When GdIr2 (space group Fd-3m) is calculated with r²SCAN+D4, the average volume per atom is 17.9 Å^3/atom. As measured, GdIr2 (Fd-3m) has a volume of 17.93 Å³/atom (diffraction). When o-lithium tetrahydroborate is calculated with LAK, the average volume per atom is 8.6 Å^3/atom. We ran B3LYP on Li2O (space group Fm-3m) and found that its E_f is -2.11 eV per atom. Experimentally, it has a formation enthalpy of -143.1 kcal/mol (298.15 K). When rock salt lithium chloride (space group Fm-3m) is calculated with r²SCAN, at 300 K with vibrations, the average volume per atom is 17.5 Å^3/atom. In the lab, it shows a volume of 17.00 Å³/atom (diffraction).